First-principles data

Formula & Space group & System & Theory & Remark & Result & lab value \\
\hline
AlInS$_{3}$ & #161 & - & PBE0@PBE & - & theoretical smallest direct gap 3.461 eV & - \\
SnCu$_{3}$O & #115 & - & PET-OMat-S (machine-learned potential) & - & elastic constant C11 83.90 GPa; elastic constant C12 162.8 GPa; elastic constant C13 71.54 GPa; elastic constant C33 89.97 GPa; elastic constant C44 13.02 GPa; highest zone-centre vibration of the computed cell 353.0 cm⁻¹ & - \\
Ag$_{2}$TeO$_{3}$ & #28 & - & PBE+D4 & - & electron effective mass 0.73 m_e & - \\
PbCdBr4 & - & sheet & DFT-HSE06 & - & electron affinity 3.31 eV & - \\
Fe$_{2}$S$_{3}$ & #167 & +1.6% (0001) biaxial strain & CHGNet 0.3.0 (machine-learned potential) & - & energy relative to the unstrained cell 2.390 meV/atom; mean in-plane stress, positive in tension 1.760 GPa & - \\
ordered KCl$_{0.5}$Br$_{0.5}$ & #166 & -1.5% uniaxial strain parallel to [11$\bar{2}$0] & SevenNet-l3i5+D3(BJ) (machine-learned potential) & - & lowest optical phonon at the zone centre (negative if imaginary) 84.32 cm⁻¹ & - \\
TiZrS$_{2}$Se$_{2}$ & #156 & -2% (0001) biaxial strain & PBE+D3(BJ) & - & energy relative to the unstrained cell 7.876 meV/atom; mean in-plane stress, positive in tension -2.741 GPa & - \\
ordered Mg$_{0.75}$Zn$_{0.25}$O & #221 & - & DFT-PBEsol & - & formation energy -2.47 eV/atom & - \\
TiS & #216 & - & DFT-r2SCAN & - & magnetic moment 0.76 μB/atom & - \\
PtSe & P42/m & - & vdW-DF-cx & doubtful: the gap is so narrow that the bands may be crossed or inverted & theoretical smallest direct gap 0.254 eV & - \\
AlBN2 & P-4m2 & - & PET-MAD-S 1.6+D3(BJ) (machine-learned potential) & - & volume 8.0 Å³/atom & - \\
Hf$_{2}$N$_{2}$S & #194 & - & PET-OMAD-S (machine-learned potential) & - & bulk modulus 175 GPa & - \\
AlHf$_{4}$N$_{3}$ & #194 & - & DFT (LDA) & - & density of states within about 0.4 eV of the Fermi level 0.239 states/eV per atom & - \\
In5P2As2Sb & R3m & - & PET-OMAD-S (machine-learned potential) & - & bulk modulus 54 GPa & - \\
Ni$_{2}$PdPt & #160 & - & PET-OMat-S (machine-learned potential) & - & volume 13.4 Å³/atom & - \\
PdPtSi$_{2}$ & #31 & +0.5% uniaxial strain parallel to [100] & MACE-MPA-0 (machine-learned potential) & - & volume 15.0 Å³/atom & - \\
YScInN3 & Imm2 & - & PET-MAD-S 1.6+D3(BJ) (machine-learned potential) & - & volume 12.7 Å³/atom & - \\
InPO$_{4}$ & #152 & - & DFT-PBEsol & doubtful & hole mass (harmonic mean over directions) 3.974 m_e & - \\
Bi$_{2}$Pt$_{2}$YGd & #160 & - & WC & - & largest spin moment on one atom 6.976 μB & - \\
berlinite (AlPO4) & P3121 & -0.8% biaxial strain in the (11-20) plane & DFT-r2SCAN & - & energy relative to the unstrained cell 0.768 meV/atom; mean in-plane stress, positive in tension -0.706 GPa & - \\
Ga$_{2}$In$_{2}$Se$_{3}$Te & #8 & +2% (100) biaxial strain & PBE+D3(BJ) & - & energy relative to the unstrained cell 5.586 meV/atom; mean in-plane stress, positive in tension 1.534 GPa & - \\
In4TeSeS2 & P3m1 & - & PBE+D3(BJ) & - & shear modulus (Hill average) 13.92 GPa; Young's modulus (Hill average) 35.67 GPa; elastic constant C11 61.86 GPa; elastic constant C12 20.54 GPa; elastic constant C13 13.14 GPa & - \\
Bi2RuAlO6 & Fm-3m & at 8 GPa & DFT-r2SCAN & doubtful & magnetic moment 0.11 μB/atom & - \\
Pd & Fm-3m & - & RPBE & - & volume 15.7 Å³/atom & volume = 14.75 Å³/atom (diffraction) \\
HfSe2 & P63mc & on the lattice of HfS2 & PBE+D3(BJ) & - & mean distance to the nearest neighbour 2.627 Å; mean distance from the Se site to its 3 nearest neighbours 2.629 Å & - \\
HgVLu & #42 & - & DFT-PBEsol & - & lattice constant a 4.967 Å; lattice constant b 4.978 Å; lattice constant c 9.828 Å; density 11.66 g/cm³; mean distance to the nearest neighbour 2.924 Å; shortest distance from Lu to its first shell of neighbours 2.978 Å & - \\
Hg$_{2}$EuBaS$_{4}$ & #26 & - & PBE+U & - & lattice constant a 4.165 Å; lattice constant b 14.45 Å; lattice constant c 7.258 Å & - \\
AlSc$_{5}$N$_{6}$ & #12 & +1.6% (001) biaxial strain & DFT (LDA) & doubtful: the gap is so narrow that the bands may be crossed or inverted & theoretical smallest direct gap 0.542 eV & - \\
4H-Si & - & - & DFT-PBEsol & - & lattice constant a 3.836 Å; lattice constant c 12.59 Å; density 2.326 g/cm³; mean distance to the nearest neighbour 2.350 Å & a = 3.84, c = 12.59 Å (4H, single crystal, X-ray diffraction); Si (phase not stated): density = 2.33 g/cm³ (77 K) \\
MnFeB8 & P2/m & -3% uniaxial strain along [001] & revPBE & - & density of states within about 0.2 eV of the Fermi level 0.163 states/eV per atom; spin polarisation near the Fermi level -13.53 %; largest spin moment on one atom 0.509 μB & - \\
Na3BiSbCl9 & P3m1 & - & DFT-PBEsol & - & theoretical band gap 2.43 eV & - \\
Mg2BiTaN4 & I-4m2 & - & DFT-PBE & - & density of states at the Fermi level 0.093 states/eV per atom & - \\